InLi₃ [I4/mmm] was studied in HSE12s, where its computed energy gap equals 0.00 eV.

Within r²SCANh, MgC₂ [P4₂/mnm] (+3% biaxial strain in the (100) plane) is found to have a computed energy gap of 3.85 eV.

CoNiP [P4/nmm] was studied in HSE06 hybrid DFT, where its computed energy gap equals 0.00 eV.

PbHg3SSe3 [P3m1] (-4.5% biaxial strain in the (0001) plane) was studied in r2SCAN meta-GGA (remark: doubtful: the gap is so narrow that the bands may be crossed or inverted), where its computed energy gap equals 0.14 eV.

Within HSE06 hybrid DFT, InSb [Cmcm] (-0.5% biaxial strain in the (010) plane) is found to have a computed energy gap of 0.00 eV. Experiment gives unstrained InSb (cubic, F-43m) a band gap of 0.18 eV (300 K).

Within HSE06 hybrid DFT, Ti₄O₅ [I4/m] (-1% biaxial strain in the (100) plane) is found to have a computed energy gap of 0.00 eV.

CuF₃ [C2/m] was studied in SOGGA11-X, where its computed energy gap equals 5.63 eV.

Within GGA-PBEsol, GaIn₃Te₂S₂ [F222] (at 3 GPa) is found to have a computed energy gap of 0.00 eV.

SnAl₂PbO₆ [Amm2] was studied in HSE06 hybrid DFT, where its computed energy gap equals 2.78 eV.

Within HSE06+D3, MoS2 [P-6m2] (-1.5% biaxial strain in the (0001) plane) is found to have a computed energy gap of 1.74 eV.

Within HSE06 hybrid DFT, ScP [P-6m2] (+3% uniaxial strain along [11-20], other dimensions held) is found to have a computed energy gap of 0.00 eV. In experiments on unstrained ScP (Fm-3m), the band gap is 1.1 eV.

Within HSEsol, tetragonal MoB (+3% uniaxial strain along [001], other dimensions held) is found to have a computed energy gap of 0.00 eV. Measurements on unstrained MoB (α, I41/amd) find a band gap of 0 eV (metallic, no gap).

Within DD-RSH-CAM, rock-salt KBr [Fm3̄m] (+3% uniaxial strain along [111], other dimensions held) is found to have a computed energy gap of 7.56 eV. In experiments on unstrained KBr (Fm-3m), the band gap is 7.4 eV.

CaPdO3 [P63mc] (on the lattice of CaNiO3) was studied in HSE06 hybrid DFT (remark: doubtful), where its computed energy gap equals 3.15 eV.

Within HSE06 hybrid DFT, Cs4BeAs2 [R-3m] is found to have a computed energy gap of 1.47 eV.

Within optB88-vdW, Bi [Pnma] is found to have a computed energy gap of 0.00 eV. As measured, Bi (phase not stated) has a band gap of 0.8 eV (monolayer, planar honeycomb bonded to SiC(0001), topologically nontrivial gap).

SnMo₂ZrS₈ [P2/m] (at 4 GPa) was studied in HSE06 hybrid DFT, where its computed energy gap equals 0.00 eV.

Within HSE06 hybrid DFT, X2 phase Y₂SiO₅ (+2% biaxial strain in the (001) plane) is found to have a computed energy gap of 6.37 eV. When unstrained Y2SiO5 (C2/c) is measured, the optical gap is 6.69 eV (8 K).

Within HSE06 hybrid DFT, RhZrLiGe [F4̄3m] is found to have a computed energy gap of 2.12 eV.

Within HSE06+D3, N [P2₁] (at 1 GPa) is found to have a computed energy gap of 9.17 eV. When N2 (Pa-3) is measured, the optical gap is 8.5 eV (film, 6 K, VUV absorption).

Within HSE03, PdVSi [Pnma] is found to have a computed energy gap of 0.00 eV.

Within MVS, Zn₂Co₂La₃ [C2/m] is found to have a computed energy gap of 0.00 eV.

Within HISS, CoNi4 [I4/m] is found to have a computed energy gap of 0.00 eV.

VSnS3Se [Ima2] (-2% biaxial strain in the (001) plane) was studied in HSE03, where its computed energy gap equals 0.00 eV.